* S4 Si1 Sr2 (space group Ama2): TASK calculated widest gap near the Fermi level 4.780 eV, calculated gap between filled and empty levels 4.780 eV; vs lab value: S4 Si1 Sr2 (P21/m): optical gap 4.35 eV (roughly, the onset of absorption, at an unstated temperature, by diffuse reflectance, on a powder)
* brownmillerite dicalcium aluminate, Zn on the Ca site (Zn_Ca), 1/8 substitution: GGA-PBEsol calculated widest gap near the Fermi level 3.278 eV, calculated gap between filled and empty levels 3.278 eV
* 2H-barium nickelate (space group P63/mmc): HISS calculated widest gap near the Fermi level 4.016 eV, calculated gap between filled and empty levels 4.016 eV
* Ga1 In1 Mg1 O4 (space group Imma), Ge on the In site (Ge_In), 1/4 substitution: HSE calculated widest gap near the Fermi level 3.136 eV, calculated gap between filled and empty levels 0.000 eV
* orthorhombic digallium triselenide, Cd on the Ga site (Cd_Ga), 1/18 substitution: HSE calculated widest gap near the Fermi level 1.605 eV, calculated gap between filled and empty levels 0.000 eV; vs lab value: undoped Ga2Se3 (β, Cc): band gap 2.04 eV (77 K, indirect, electroabsorption)
* F6 In1 Ni1 (space group R-3), Pb on the In site (Pb_In), 1/4 substitution: HISS (remark: doubtful: the run may have ended in a false, metastable or unconverged electronic or spin state) calculated widest gap near the Fermi level 1.456 eV, calculated gap between filled and empty levels 0.311 eV, net spin moment of the cell 5 μB, largest spin moment on one atom 1.689 μB
* Hf2 Pt1 (space group Fd-3m), Ti on the Hf site (Ti_Hf) (14-fold site), 1/16 substitution: HSE calculated widest gap near the Fermi level 0.353 eV, calculated gap between filled and empty levels 0.353 eV
* Au1 Rb1 S2 Zn1 (space group C2/m), Se on the S site (Se_S), 1/12 substitution: GW (G0W0@r2SCAN) calculated widest gap near the Fermi level 2.981 eV, calculated gap between filled and empty levels 2.981 eV
* Ga1 In1 Se3 Te1 Zn1 (space group P1), neutral interstitial Zn (Zn_i), 35 atoms/cell: r2SCAN+rVV10 calculated widest gap near the Fermi level 1.397 eV, calculated gap between filled and empty levels 0.000 eV
* Cl6 Cu2 Sn1, ultrathin sheet: HSE12s (remark: doubtful) calculated widest gap near the Fermi level 2.986 eV
* Ge1 Si11 (space group P31m), neutral Ge-on-Si antisite (Ge_Si) (site 2 of 5), 36 atoms/cell: MGGAC calculated widest gap near the Fermi level 1.060 eV, calculated gap between filled and empty levels 1.060 eV
* F6 Mn1 Ni1 (space group R-3), neutral Mn-on-Ni antisite (Mn_Ni), 32 atoms/cell: HSE calculated widest gap near the Fermi level 1.319 eV, calculated gap between filled and empty levels 0.794 eV, net spin moment of the cell 23 μB, largest spin moment on one atom 4.368 μB
* Ag4 Cd1 Ge2 S7 (space group Cc), B on the Ge site (B_Ge) (site 2 of 2), 1/4 substitution: GGA-PBEsol calculated widest gap near the Fermi level 0.886 eV, calculated gap between filled and empty levels 0.000 eV
* β-TaNO (space group P21/c), Ca substituting for Ta, 1 in 8: HSE (remark: doubtful: the cells may be in different spin or electronic states, so their differences needn't come from the stated change) calculated widest gap near the Fermi level 2.049 eV, calculated gap between filled and empty levels 0.000 eV; vs lab value: undoped TaNO (P21/c): band gap 2.5 eV
* Ge1 N2 O1 Si1 (space group Pmm2), neutral O-site vacancy (V_O) (next to 2 Si), 40 atoms/cell: r²SCAN calculated widest gap near the Fermi level 3.967 eV, calculated gap between filled and empty levels 3.967 eV
* Cd1 O6 Sn5 (space group P1): HSE06+D3(BJ) calculated widest gap near the Fermi level 0.801 eV, calculated gap between filled and empty levels 0.801 eV